Benchmark for tetragonal BaTiO3 (P4mm)

Direct gap: expt.: 3.05 eV (smallest direct gap, tetragonal, single crystal, 298 K, from k^2 extrapolation, optical absorption edge) | calculated: GW (G₀W₀@PBEsol) 3.81 eV; DFT (PBE) 2.34 eV; DFT-LDA 2.11 eV; GW (G₀W₀@PBE) 3.72 eV; CAM-B3LYP, on the r²SCAN structure 6.78 eV; mTASK, on the r²SCAN structure 3.30 eV; vdW-DF2 2.35 eV; GW (G₀W₀@r²SCAN) 4.00 eV; PBE0 4.47 eV; mBJ 3.15 eV; r²SCAN0 4.87 eV; TASK 3.01 eV; GW (G₀W₀@LDA) 3.81 eV; PBE+SOC 2.22 eV
C66: expt.: 113 GPa (tetragonal, single crystal, 298 K, constant electric field); 113.1 GPa (single crystal); 134 GPa | calculated: HSE06+D3 142 GPa
Formation energy: expt.: -1659.8 kJ/mol, or -3.4405 eV/atom (formation enthalpy, 298 K); -1660 kJ/mol, or -3.441 eV/atom (formation enthalpy, 298 K, Barin's thermochemical tables); -1647 kJ/mol, or -3.414 eV/atom (formation enthalpy, 298 K) | calculated: DFT (PBEsol) -3.225 eV/atom; SOGGA -3.206 eV/atom; hybrid DFT (HSE06) -3.225 eV/atom; rSCAN -3.422 eV/atom; SCAN -3.45 eV/atom; optB88-vdW -3.438 eV/atom; HSEsol -3.346 eV/atom; BEEF-vdW -3.152 eV/atom; vdW-DF-cx -3.312 eV/atom; optB86b-vdW -3.359 eV/atom; PBE0 -3.254 eV/atom; r²SCAN+D3(BJ)-ATM -3.454 eV/atom; DFT (r2SCAN) -3.41 eV/atom; revTPSS -3.194 eV/atom
Poisson's ratio: expt.: 0.3 (ceramic, poled, 5.55 g/cm3); 0.332 (tetragonal, polycrystal, 293 K); 0.34 (296 K) | calculated: HSE06+D3 0.225
C13: expt.: 111 GPa; 114 GPa (Brillouin scattering); 123 GPa (tetragonal, single crystal, constant electric field); 152 GPa | calculated: HSE06+D3 95.1 GPa
C12: expt.: 108 GPa; 128 GPa (tetragonal, single crystal, constant electric field); 107 GPa (Brillouin scattering); 179 GPa | calculated: HSE06+D3 113 GPa